Calculated properties

Calculations on tetragonal Ti₂CoCu in P4/mmm (ε_[100] = +2%, uniaxial) with PBEsol yield a volume of 13.3 Å³ per atom. With rev-vdW-DF2, we obtain for monoclinic Zr₂Ti₂NbN₅ in C2/m a volume of 10.9 Å³ per atom. Calculations on trigonal La₂Y₂Lu₂O₉ in P3m1 with LDA (remark: doubtful) yield a hole mass (harmonic mean over directions) of 5.303 m_e. With PBEsol, we obtain for monoclinic ordered AlP₀.₂₅As₀.₇₅ in Cm (-2.25% equibiaxial strain in (001)) a lowest optical phonon at the zone centre (negative if imaginary) of 64.60 cm⁻¹, a mean electronic relative permittivity of 9.217 and a long-wavelength refractive index (mean over directions) of 3.036. With WC, we obtain for stannite Cu₂MnSnS₄ in I-42m (+1.5% equibiaxial strain in (100)) a density of states within about 0.2 eV of the Fermi level of 0.102 states/eV per atom, a spin polarisation near the Fermi level of 17.22 % and a largest spin moment on one atom of 4.261 μB. Experiment gives Cu2MnSnS4 (I-42m) an ordered moment of 4.28 μB (for Mn, at 2 K, by neutron diffraction, on a single crystal). Calculations on SnSi3O8 in C2/m with HSE06@PBE yield a computed smallest direct gap of 5.474 eV. With r2SCAN+rVV10, we obtain for monoclinic InCrBr₃ in P2₁/c (-1% equibiaxial strain in (001)) a net moment of 0.80 μB per atom. Calculations on WC-type MoN in P-6m2 with optB88-vdW yield an energy of formation of -0.72 eV per atom. Experiment gives MoN (phase not stated) a formation enthalpy of -17 kcal/mol. With EAM (force field), we obtain for tetragonal AgAl₃ in P4/mmm (-1% equibiaxial strain in (001)) a lowest optical phonon at the zone centre (negative if imaginary) of 95.87 cm⁻¹. With PBE, we obtain for white tin (Sn) a volume of 28.4 Å³ per atom. Measurements on Sn (I41/amd) find a volume of 27.05 Å³/atom (diffraction). Calculations on Cd4Mg2S5Te in P3m1 with PBE yield a volume of 26.7 Å³ per atom. With Stillinger-Weber (force field), we obtain for zinc blende ZnS in F-43m (ε_[111] = -2%, uniaxial) an energy relative to the unstrained cell of 1.719 meV/atom and a uniaxial stress, positive in tension of -1.441 GPa.